Calculated properties

Compound	Space group	System	Theory	Remark	Result	observed
AlNbCSi	R3m	-	SevenNet-l3i5 (machine-learned potential)	doubtful: it relaxed to a cell whose proportions differ from the given one's by over 8%	min. optical phonon freq. at Γ (imag. as negative) 146.7 cm^-1	-
ordered In<sub>0.5</sub>Al<sub>0.5</sub>P<sub>0.5</sub>Sb<sub>0.5</sub>	P3m1	-	PET-OMat-S (machine-learned potential)	-	min. optical phonon freq. at Γ (imag. as negative) 49.00 cm^-1	-
Ge7Si	Pmm2	+1.5% biaxial strain in the (100) plane	GFN1-xTB (tight binding)	-	min. optical phonon freq. at Γ (imag. as negative) 62.86 cm^-1	-
ordered Mg<sub>0.75</sub>Hg<sub>0.25</sub>F<sub>2</sub>	C2/m	-	SevenNet-l3i5 (machine-learned potential)	-	min. optical phonon freq. at Γ (imag. as negative) 67.64 cm^-1	-
ordered Sn<sub>0.25</sub>Ge<sub>0.5</sub>Si<sub>0.25</sub>O<sub>2</sub>	P2/m	under biaxial strain of -1% in the (001) plane	PBEsol	-	min. optical phonon freq. at Γ (imag. as negative) 142.4 cm^-1; direction-averaged optical dielectric constant 4.215; directionally averaged long-wavelength refractive index 2.053	-
BeZnSe<sub>2</sub>	P3m1	shear strain of +4.5% between the [0001] and [11-20] directions	revPBE	doubtful: the cell isn't fully relaxed	min. optical phonon freq. at Γ (imag. as negative) 69.03 cm^-1	-
1T-PtSe2	P-3m1	on the lattice of PtS2	LDA	doubtful: it relaxed to a cell whose proportions differ from the given one's by over 8%	min. optical phonon freq. at Γ (imag. as negative) 188.9 cm^-1	-
LiCaPbNbO<sub>6</sub>	F-43m	-	PBEsol	-	min. optical phonon freq. at Γ (imag. as negative) -217.7 cm^-1	-
ordered Ga<sub>0.125</sub>Al<sub>0.875</sub>As	P-4m2	+3% biaxial strain in (001), no Poisson relaxation	PBEsol	-	min. optical phonon freq. at Γ (imag. as negative) 81.48 cm^-1	-
ordered Ga<sub>0.5</sub>Al<sub>0.5</sub>As<sub>0.5</sub>Sb<sub>0.5</sub>	P3m1	-	rVV10	-	min. optical phonon freq. at Γ (imag. as negative) 47.52 cm^-1	-
TiMoS<sub>4</sub>	P-6m2	-	GFN1-xTB (tight binding)	doubtful: it relaxed to a cell whose proportions differ from the given one's by over 8%	min. optical phonon freq. at Γ (imag. as negative) 18.41 cm^-1	-
TaVMoC3	P3m1	-	MACE-MPA-0 (machine-learned potential)	-	min. optical phonon freq. at Γ (imag. as negative) 54.12 cm^-1	-
hexagonal lanthanum sesquioxide	-	ε = +3% along [11-20], all other strain components zero	PBEsol	-	min. optical phonon freq. at Γ (imag. as negative) 99.70 cm^-1	-
ordered Zr<sub>0.5</sub>Ti<sub>0.5</sub>Se<sub>2</sub>	-	freestanding sheet, -0.8% in-plane biaxial strain	PET-OMat-S (machine-learned potential)	-	min. optical phonon freq. at Γ (imag. as negative) -73.59 cm^-1	-
Na<sub>2</sub>MgC<sub>2</sub>O<sub>6</sub>	R-3	at 2.5 GPa	PBE	-	min. optical phonon freq. at Γ (imag. as negative) 104.1 cm^-1; direction-averaged optical dielectric constant 2.497; directionally averaged long-wavelength refractive index 1.580; birefringence (n<sub>e</sub> − n<sub>o</sub>) -0.166	Na2MgC2O6 (R-3) at ambient pressure: refractive index = 1.45 (at 589 nm, along c)
GST-124 (GeSb<sub>2</sub>Te<sub>4</sub>)	-	freestanding sheet	PBEsol	-	min. optical phonon freq. at Γ (imag. as negative) 35.19 cm^-1	-
CoPtGeSi	Pmm2	-	PET-OMat-S (machine-learned potential)	-	min. optical phonon freq. at Γ (imag. as negative) 119.4 cm^-1	-
ordered W<sub>0.5</sub>Mo<sub>0.5</sub>S<sub>1.5</sub>Se<sub>0.5</sub>	P3m1	-	PBE+D3(BJ)	-	min. optical phonon freq. at Γ (imag. as negative) 32.45 cm^-1	-
SrZrN2	R-3m	-2.4% biaxial strain in the (0001) plane, other dimensions held	BLYP	-	min. optical phonon freq. at Γ (imag. as negative) 82.79 cm^-1	-
ordered Sn<sub>0.75</sub>Ge<sub>0.25</sub>	P-4m2	-2.4% biaxial strain in (001), no Poisson relaxation	PW91	-	min. optical phonon freq. at Γ (imag. as negative) 36.83 cm^-1	-
rutile hafnium(IV) oxide	-	+1.2% uniaxial strain parallel to [100]	PBEsol	-	min. optical phonon freq. at Γ (imag. as negative) 96.45 cm^-1; direction-averaged optical dielectric constant 4.722	unstrained HfO2 (phase not stated): electronic permittivity = 4 (from refractive index squared)
MoReS<sub>2</sub>Se<sub>2</sub>	P-6m2	-	optB88-vdW	-	min. optical phonon freq. at Γ (imag. as negative) 27.91 cm^-1	-
ordered Hf<sub>0.5</sub>Zr<sub>0.5</sub>Se<sub>2</sub>	P-4m2	at 1 GPa	PET-OMAD-S (machine-learned potential)	-	min. optical phonon freq. at Γ (imag. as negative) -48.18 cm^-1	-
RbNbN<sub>2</sub>	R-3m	-	PET-OMat-S (machine-learned potential)	-	min. optical phonon freq. at Γ (imag. as negative) -260.3 cm^-1	-